Simulation summary

crystal, symmetry, system, experiment, theory, remark, result
L12 Ag₃Mg, -, -, a = 4.109 Å (diffraction), GGA-PBEsol, -, unit-cell edge length a 4.0791 Å
"threefold-coordinated Si atom bonded to two Si and one O, close to the interface of HfO₂/SiO₂ on Si(001)", -, "0.5 Å into the Si from interface 4, the lower (001) face of Si against SiO2, total charge +1, reaction: Si-H + H on an anion → bare Si + H2", -, HISS, one path at one site in one model; the reactants have a lower arrangement; the same calculation in HSE06 missed its lab check, energy barrier from the initial state to the transition state 1.06 eV; reaction energy 0.37 eV
oxygen vacancy in amorphous In–Ga–Zn–O (In:Ga:Zn = 1:2:1), -, averaged over O sites with 2 In + 2 Zn neighbours, -, r²SCAN, a learned potential made the glass; not checked against measurements, "energy relative to the average O site, charge +2 0.15 eV"
the sublimation Rh4F20(s) → Rh4F20(g), -, "molecular crystal, space group P21/c, 2 formula units per primitive cell", -, rev-vdW-DF2, this method missed its lab check on differences between like compounds; a free molecule has an imaginary mode; a free molecule's electronic state is unsure, zero-point energy contribution to the sublimation enthalpy -3.0 kJ mol⁻¹
SiHCl₃ adsorbate on the Ni/Si-terminated NiSi(111) facet, -, -, -, rev-vdW-DF2, -, change in zero-point energy upon adsorption 0.01 eV; adsorbate net charge from Bader charge analysis -0.05 e; adsorption-induced work function shift Δφ for a surface area of 1.16 nm² per adsorbate -0.03 eV; maximum harmonic vibrational wavenumber of the adsorbate 2210 cm^-1
CH₃O(a) → CH₃(a) + O(a) on the Al-terminated (001) face of θ-CuAl₂, -, -, -, rev-vdW-DF2, this method missed its lab check, forward activation barrier from the adsorbed reactant 1.13 eV
reaction Ni(CH₂CHCH)* → Ni* + CH₂CHCH* on Si-terminated NiSi₂(111), -, -, -, rev-vdW-DF2, the saddle is mainly another motion than the bond's breaking, "Ni-C separation at the saddle point for the dissociating bond 2.17 Å; rigid-slab imaginary frequency at the first-order saddle point, given as a positive number 155 cm^-1; q_Bader(ads) at the TS -1.12 e; zero-point energy correction to the forward activation energy -0.04 eV"
an adatom of Ni on free-standing monolayer 1T-PtS2, -, -, -, r2SCAN+rVV10, -, charge state with the lowest formation energy at midgap E_F 0.00 e
amorphous phase of In-Ga-Zn-O with 1:3:6 cation stoichiometry, -, O atom (of those within 4 Å) whose 1s level changes most at an O vacancy holding one H (charge -1; with two electrons trapped on metals), -, r2SCAN ΔSCF, "not checked against measurements; a learned potential made the glass; without the cell's charged background, about 0.2 eV higher per unit of positive charge; some sites may ionize in a larger cell; some sites aren't minima in HSE06; some sites include a lasting rearrangement of the glass; most sites are probably less stable than at charge +1", "average O 1s binding energy shift of 12 sites with respect to the O average in the defect-free film -0.43 eV; E_b(O 1s, lowest of 12 sites) − E_b(O 1s, defect-free film mean) -1.07 eV; O 1s BE shift vs. the defect-free film's O mean (highest of 12 sites) 0.18 eV"
"fluorinated MgO(111), with 13.1 bridging F per nm²", -, "surface Mg atom (bonded to 3 F and 2 O, and to O of the adsorbate; 0.6 Å below the adsorbate-free surface's top heavy atom; one of 3 alike) beside adsorbed atomic O, adsorbate coverage of 1.09 per nm²", -, r2SCAN ΔSCF on r2SCAN+rVV10 geometries, "its lab check passed, but had no case like this; a bond of the surface opens", "XPS chemical shift of Mg 2p3/2 from the substrate component 1.02 eV; Mg 2p3/2 CLS in the initial-state approximation, relative to the substrate peak 0.57 eV; final-state contribution to the Mg 2p3/2 core-level shift relative to the substrate peak 0.45 eV"
clean Si(100)-p(2×2) buckled-dimer surface after addition of 5.1 Cl atoms per nm², -, "recoil ejection of Cl from the surface, Cl knocked outward at 0° to the surface normal, no atom higher, 1 Cl-Si bond to the substrate, 1.18 nm² supercell at 0 K", -, r2SCAN molecular dynamics, "this method missed its lab check on differences between elements' cohesive energies; from the kinematics of one elastic head-on hit from behind, so not a sputtering threshold", minimum incident He ion energy to reach the recoil threshold 14.0 eV; minimum incident Ne ion energy to reach the recoil threshold 5.52 eV; minimum incident Ar ion energy to reach the recoil threshold 5.12 eV; minimum incident Kr ion energy to reach the recoil threshold 6.10 eV; minimum incident Xe ion energy to reach the recoil threshold 7.62 eV; lowest primary electron energy able to impart the threshold recoil 76.6 keV
gas-phase protolysis Ir(acac)3 + HCl → Ir(acac)2Cl + Hacac, -, "Hacac: acetylacetone (enol), acac: acetylacetonate", -, ωB97X-D3(BJ), -, "activation entropy at 298 K and 1 bar relative to the separated reactants on the singlet surface -136.4 J/(mol K); ΔZPE‡ (singlet, relative to separated reactants) 8.6 kJ mol⁻¹"
clean (0001) face of Al₂O₃ in the alpha phase, -, "surface O atom (bonded to 3 Al, and to W of the adsorbate; 0.1 Å above the adsorbate-free surface's top heavy atom) beside intact adsorbed W(NtBu)2(NMe2)2, adsorbate coverage of 0.73 per nm²", -, HSE06 ΔSCF on r2SCAN+rVV10 geometries, "its lab check passed, but had no case like this", "O 1s core-level binding energy (CLBE, from the surface's pre-adsorption vacuum level, aligned to one measured peak) 535.60 eV; XPS chemical shift of O 1s from the substrate component 0.36 eV"
gaseous NbFCl2⁻, -, "quartet, anion of: dichlorofluoroniobium", -, ωB97X-D3(BJ), -, Nb–F separation 1.954 Å; Nb–Cl interatomic distance (central atom to ligand) 2.413 Å; angle subtended at Nb by two Cl atoms 125 deg; bond angle ∠(Cl–Nb–F) 117 deg
monoclinic (P21/c) Hf0.5Zr0.5O2 with Y on 12.5% of the cation sites and compensating vacancies on 3.12% of the O sites, -, "clamped to the polar phase's (111) plane at +2% biaxial strain, in its own lowest orientation, one quasi-random Hf14Zr14Y4O62 cell", -, LDA, not checked against measurements, short lattice constant of the pseudocubic cell 4.967 Å; intermediate axis length of the pseudocubic unit cell 5.085 Å; pseudocubic long-axis length 5.296 Å
chlorine-passivated Ge(100)-2×1 surface with one chlorine atom on each dimer atom, -, "etch step (*Ge)2(*GeCl)GeCl + MeOH(g) → (*Ge)2(*GeCl)Ge(OCH3) + HCl(g) (MeOH replacing Cl), 1.28 nm² slab model", -, HSE06-D3(BJ)//r2SCAN+rVV10 with a ωB97M-V cluster correction, r2SCAN+rVV10 missed its lab check on barriers; the saddle may be that of another motion, "forward barrier from the adsorbed state 0.73 eV; barrier height relative to the separated reactants 0.40 eV; E(TS) − E(adsorbed products) 0.17 eV; overall barrier height (greatest energy of any state above any preceding one, desorption steps included) 0.80 eV"
N at the coincidence interface of Ir(111) with bcc Ta(110), -, "one solute atom per 0.77 nm², matched at 6:5 surface cells, rotated by 19.5°, Ta strained by 0.8% and -1.3%", -, RPBE, "not checked against measurements; an idealized interface, with no sites tried inside the Ta", "solute binding energy at the most stable site relative to an interstitial site in bulk Ir, negative if bound -4.57 eV"
3C-SiC, "F-43m, No. 216", "calcium replacing silicon, growth conditions chosen to minimise the dopant's formation energy, chemical potentials of -0.63 eV (Ca) and -0.56 eV (Si) referenced to the elements", -, r2SCAN with HSE06 band edges, not converged with the cell's size; the defect may not keep this charge in a larger cell; not checked against measurements, formation energy at the VBM for charge state +2 5.42 eV
Ru₂P, "Pnma, No. 62", "at the r2SCAN equilibrium geometry, lattice constants ordered b < a < c", -, r2SCAN+SOC + Boltzmann transport with a constant mean free path, the same calculation in r2SCAN missed its lab check; a component's sign depends on the scattering that is assumed, "low-field ordinary Hall constant at 295 K for a field applied along the a direction (positive if hole-like) 1.98 ×10⁻¹⁰ m³/C; ordinary low-field Hall coefficient R_H for B ∥ b at 295 K (negative for electrons) -6.53 ×10⁻¹⁰ m³/C; ordinary Hall resistivity per unit field ρ_H/B at 295 K for weak B along c (negative for electron-like conduction) -0.970 ×10⁻¹⁰ m³/C; low-field ordinary Hall constant at 295 K, averaged over field directions (positive if hole-like) -1.84 ×10⁻¹⁰ m³/C"
free-standing (010) slab of polar orthorhombic (Pca21) ZrO₂ with 6 cation layers, -, "unpassivated film, in-plane lattice biaxially strained by -3%, c is the polar axis", -, HSE06 on r2SCAN+rVV10 geometries, this method missed its lab check; the k-mesh can miss a band edge, depth of the bulk valence band maximum below the higher of the two surface vacuum levels 8.75 eV; bulk-referenced IP of the surface with the lower vacuum energy 8.71 eV
"SiO₂(101) (α-cristobalite, single SiOH: 4.9 nm⁻²)", -, "C atom (bonded to 3 H and C; one of 4 alike) of intact adsorbed Hf(OEt)4, adsorbate coverage of 0.61 per nm²", -, PBEsol ΔSCF on r2SCAN+rVV10 geometries, "not checked against measurements; at best metastable, as a reacted form is lower", core-level C 1s binding-energy shift (relative to C bonded to 3 H and C in gaseous Hf(OEt)4) -0.33 eV
[Bi(NO₃)(H₂O)₇]²⁺(aq), -, "square antiprismatic, singlet, ligand bound by 1 O; ligand, in any protonation state: nitrate", -, ωB97M-V/SMD//B3LYP-D4 with 12 explicit outer waters, a species often fell apart among outer waters, total IAO charge of the explicit outer hydration shell 0.56 e
Ru at the Σ5 (001) twist boundary in face-centred cubic Cu, -, area per solute atom of 0.64 nm², -, RPBE, the same calculation in r2SCAN missed its lab check, solute segregation energy to the lowest-energy site from a substitutional site in bulk Cu (negative if bound) 0.03 eV
CoHf₂P, "P2₁/m, No. 11", "at the r2SCAN equilibrium geometry, lattice constants ordered b < a < c", -, r²SCAN, -, Fermi velocity averaged over the Fermi surface 3.79 ×10⁵ m/s
C, "Fd-3m, No. 227", "boron diffusing interstitially, path: the lowest for long-range travel, charge +1", -, HSE, a rival form or path lies close; the same calculation in r2SCAN missed its lab check, "migration volume ΔV_m = ∂E_m/∂P -1.4 Å³; rate of change of the diffusion barrier with equibiaxial tensile strain in the (001) plane, lowest value over orientations -12 meV/%; biaxial strain sensitivity of the activation energy for migration, (001) plane, tension positive, signed maximum over orientations 112 meV/%; minimum strain derivative of the migration barrier over orientations, uniaxial stress along [110] (tensile strain positive) -186 meV/%; highest change in migration barrier per unit tensile strain over all orientations, uniaxial stress along [110] 175 meV/%"
InGaZnO4, P2/m, "Si on Ga's site next to Zn on Ga's site, Ga and Zn ordered in rows, charge +1, spin 1/2, about C1 symmetry, nucleus: In with 6 O at 2.16 to 2.23 Å, 4.63 Å from the atom with the most spin", -, DD-PBE0 on HSE06 geometries, the isotropic part lacks core polarization, ¹¹⁵In isotropic hyperfine constant -16.2 MHz; ¹¹⁵In anisotropic HF coupling A_aniso (A∥ = A_iso + 2A_aniso) 0.42 MHz
gas-phase reaction AlMe2(NHiPr) → AlMe2(NH2) + propene, -, -, -, transition-state theory on ωB97M(2)//PBE0-D3(BJ), not checked against measurements, base-10 logarithm of the high-pressure limiting rate constant (in s⁻¹) at 200 °C -21.0; base-10 logarithm of the high-pressure limiting rate constant (in s⁻¹) at 300 °C -15.0; base-10 logarithm of the high-pressure limiting rate constant (in s⁻¹) at 400 °C -10.8
splitting of CHCC* into CH* and C2* on the Al₃Ta(110) surface with aluminum as the outermost layer, -, -, -, rev-vdW-DF2, this method missed its lab check, forward activation barrier from the adsorbed reactant 2.01 eV
baddeleyite-type HfO₂, -, "aluminum replacing hafnium paired with a fluorine interstitial, charge -1, spin 1/2, about C1 symmetry, nucleus: Hf with 7 O at 2.06 to 2.36 Å and 1 F at 2.20 Å, 2.24 Å from the atom with the most spin", -, HSE, this charge is never the stable one, N↑ − N↓ in the atom's Voronoi cell -0.002 electrons; integrated d spin density inside the atomic PAW sphere -0.003 electrons
one Y atom on free-standing monolayer 1H-TaS2 with O in place of one S of the upper face, -, where it lands from above, -, rev-vdW-DF2, -, electrons lost by Y according to Bader charge analysis 1.85 e; site-projected moment of Y (Hirshfeld scheme) 0.00 μB; spin moment of the whole cell (N↑ − N↓) 0 μB; shortest yttrium–oxygen distance 2.06 Å; shortest yttrium–sulfur distance 2.53 Å; shortest yttrium–tantalum distance 3.20 Å
reaction Ru(EtCp)2* + O* → Ru(cyclo[C(CH2CH2)CHCHCHCH])(EtCp)* + OH* on Ru(10-11), -, -, -, RPBE//rev-vdW-DF2, -, transition-state energy relative to the separately adsorbed reactants 1.90 eV
gaseous Fe(CO)4(SMe2), -, -, -, PBE0-D3(BJ), -, shortest Fe-C bond length (center to ligand) 1.760 Å; longest Fe–C distance from central atom to ligand 1.774 Å; d_Fe-S (central atom-ligand bond) 2.276 Å; q_IAO of the central Fe 0.47 e; Bader charge of the central Fe atom 0.70 e